First-principles data

| Crystal | Symmetry | Case | Theory | Computed band gap [eV] | experiment |
|---|---|---|---|---|---|
| ZnSrSi$_2$O$_6$ | R-3 | keeping the SrZnC$_2$O$_6$ lattice | DD-r2SCANH | 7.88 | - |
| Ag$_2$CaSe$_4$ | I4$_1$/a | - | HSE | 0.00 | - |
| Rb3TaSe4 | I-43m | - | HSE | 2.99 | - |
| Zr$_2$ZnMgP$_4$O$_{16}$ | C2/m | - | mBJ | 4.52 | - |
| MgO | Pm-3m | - | TPSS | 2.51 | MgO (Fm-3m): band gap = 7.7 eV (direct, optical) |
| Cu$_4$YLaSi$_4$ | Cmmm | - | mBEEF | 0.00 | - |
| Nb$_2$ZrHfN$_4$ | P3m1 | keeping the HfZrRu$_2$N$_4$ lattice | r2SCAN+D3(BJ) | 0.00 | - |
| Tl$_2$GeBr$_3$Cl$_2$I | Cm | keeping the Cs$_2$GeBr$_3$Cl$_2$I lattice | HSE | 1.78 | - |
| MnSiN$_2$ | R-3m | keeping the MnCN$_2$ lattice | r²SCAN | 0.00 | unstrained MnSiN2 (Pna21): band gap = 3.5 eV (powder, diffuse reflectance) |
| Si$_2$SO$_3$ | C2 | C2 ordered phase, 38% dissimilar pairs | DSH | 7.61 | - |
| C$_6$H$_6$O$_7$ | P2$_1$2$_1$2$_1$ | under 1 GPa | GW (G0W0@r2SCAN) | 7.96 | - |
| BiGaRh$_2$Nb$_2$ | I-42d | - | HSE12s | 1.07 | - |
| RhFe$_4$Ti$_5$ | P4/mmm | - | PBEsol+DMFT | 0.00 | - |
| NbAgS$_3$ | P2$_1$/m | - | PBEsol+DMFT | 0.00 | - |
| Cu$_2$Ba$_2$PAs | P-6m2 | +1.5% isotropic strain within the (10-10) plane | SCAN+rVV10 | 0.00 | - |
| VTa$_2$HfC$_3$ | R3m | - | PBEsol+DMFT | 0.00 | - |